| formula | space group | experiment | method | remark | result |
|---|---|---|---|---|---|
| CrOCl | Pmmn | - | SCAN | - | volume 16.2 Å³/atom |
| delafossite copper(I) gallium oxide | R-3m | - | r2SCANh | the highest of several in any direction | LO phonon at Γ 772 cm⁻¹ |
| elemental ruthenium (Ru) | - | shear modulus 176 GPa, Young's modulus 414 GPa (hcp, 293 K, static), Poisson's ratio 0.25 (hcp), C11 576.3 GPa, C12 187.8 GPa (hcp, single crystal, 298 K, adiabatic), C13 168 GPa (hcp, 300 K) | r2SCAN+D4 | - | isotropic shear modulus 213 GPa; isotropic Young's modulus 530 GPa; isotropic Poisson's ratio 0.245; elastic constant C11 622 GPa; elastic constant C12 204 GPa; elastic constant C13 191 GPa |
| Li2Pd3B | P4332 | a = 6.7 Å (polycrystal, electron diffraction) | DFT (PBEsol) | - | lattice constant a 6.730 Å |
| A15 Nb3Ir | - | - | LAK | - | energy of formation -0.55 eV/atom |
| C15 GdFe2 | Fd-3m | a = 7.43 Å (MgCu2 type, powder, X-ray diffraction) | r2SCAN+D3 | - | lattice constant a 7.338 Å |
| caesium tetrachloromercurate (Cs2HgCl4) | Pnma | - | r2SCANh | - | computed least direct gap 4.22 eV |
| LiGdF4 | I41/a | - | HSE06+D3 | - | computed least direct gap 10.13 eV |
| parascandolaite (potassium trifluoromagnesate) | - | shear modulus 48.86 GPa (cubic perovskite, 298 K, Hill average of single-crystal elastic constants, ultrasonic pulse), Poisson's ratio 0.233 (cubic perovskite, 293 K, Hill average of single-crystal elastic constants, ultrasonic pulse), C11 138.5 GPa (298 K, ultrasonic pulse superposition), C12 44.1 GPa (298 K, ultrasonic pulse superposition) | r2SCAN0 | - | isotropic shear modulus 53.9 GPa; isotropic Young's modulus 133 GPa; isotropic Poisson's ratio 0.230; elastic constant C11 156 GPa; elastic constant C12 44.5 GPa; elastic constant C13 44.5 GPa |
| caesium manganese bromide (CsMnBr3) | P63/mmc | C33 39.3 GPa (single crystal, 298 K, ultrasonic phase comparison), C44 2.9 GPa (single crystal, 298 K, ultrasonic phase comparison) | DFT (PBE) | - | elastic constant C33 33.4 GPa; elastic constant C44 2.1 GPa; elastic constant C66 6.2 GPa |
| dimolybdenum nitride (Mo2N) | I41/amd | formation enthalpy -81.89 kJ/mol (powder, 298 K, combustion calorimetry) | vdW-DF2 | - | energy of formation -0.18 eV/atom |
| TbN | Fm-3m | a = 4.934 Å (NaCl type) | r2SCAN+rVV10 | - | lattice constant a 4.912 Å |
| CrAs | Pnma | - | revPBE | - | energy of formation -0.18 eV/atom |
| trigonal antimony(III) iodide | - | band gap 2.3 eV | HSE06 hybrid DFT | - | computed least direct gap 3.07 eV |
| D022 tantalum trialuminide | - | formation enthalpy -26.1 kcal/mol (298 K) | RPBE | - | energy of formation -0.31 eV/atom |
| PGO (Pb5Ge3O11) | P3 | C33 94.2 GPa (298 K, ultrasonic), C44 22.3 GPa (298 K, ultrasonic), C66 21.3 GPa (298 K, ultrasonic pulse superposition) | revPBE | - | elastic constant C33 48.2 GPa; elastic constant C44 14.1 GPa; elastic constant C66 16.6 GPa |